Computed values

According to DFT (r2SCAN), hexagonal Ti6PtAl2 in P-62m has a DOS within ~0.2 eV of EF of 0.890 states/eV per atom.

At the DFT (r2SCAN) level, ilmenite lithium niobate ((0001) in-plane biaxial strain of +1%) shows a theoretical smallest valence-to-conduction band gap at the same k-point of 4.398 eV. Measurements on unstrained LiNbO3 (R3c) find a smallest direct gap of 4.12 eV (optical absorption).

According to GW (G0W0 from PBEsol), tetragonal Fe2AlSi in P4/mmm ((100) in-plane biaxial strain of -2.4%) has a DOS within ~0.2 eV of EF of 0.818 states/eV per atom and an average vF of 3.032 10⁵ m/s.

At the PBEsol+D3(BJ) level, NaBeAs in P63/mmc shows a formation energy per atom of -0.4 eV atom⁻¹.

At the DFT (LDA) level, Tl2O2ClI in Pmm2 (+1.2% biaxial strain in the (001) plane) shows a DOS within ~0.2 eV of EF of 0.143 states/eV per atom.

At the r2SCAN+D3(BJ) level, YOBr in R-3m shows a volume of 21 A^3/atom.

According to PET-OMat-S (machine-learned potential), rhombohedral Mg4SnSe2Te3 in R3m ((0001) in-plane biaxial strain of -1%) has a softest optical mode frequency at q = 0 (negative if unstable) of 45.08 cm^-1.

At the HISS level, CaAg4Zn2 in I4/mmm shows a volume of 19 A^3/atom.

According to hybrid DFT (HSE06), tetragonal YLu3Co4C4 in I-42m has a net magnetic moment μ of 0.7 μB/atom.

At the hybrid DFT (HSE06) level, rhombohedral LiFeF6 in R-3 (+1.8% shear, axes [0001] and [11-20]) (remark: without LO-TO splitting) shows a highest Γ-point phonon frequency of 684 cm^-1.

According to DFT (r2SCAN), monoclinic InGaAlAs3 in Cm has a volume of 25 A^3/atom.

According to TASK, rhombohedral CdGa4P4Se in R3m has a theoretical band-gap energy of 2.3 eV.

According to DFT (PBEsol), tetragonal Mg2Y in I4/mmm has a volume of 25 A^3/atom. Experiment gives Mg2Y (P63/mmc) a volume of 25.65 Å³/atom (diffraction).

At the hybrid DFT (HSE06) level, tetragonal ordered GaP0.2As0.8 in I-4m2 ((001) in-plane biaxial strain of -1.6%) shows an ε⊥ (normal to the (001) plane) of 1.345 %.

According to hybrid DFT (HSE06), LiAlH2 in Cmcm has a theoretical band-gap energy of 0.6 eV.

According to DFT (PBEsol), orthorhombic NbMoPtAl5 in Pmm2 has a bulk modulus K of 157 GPa.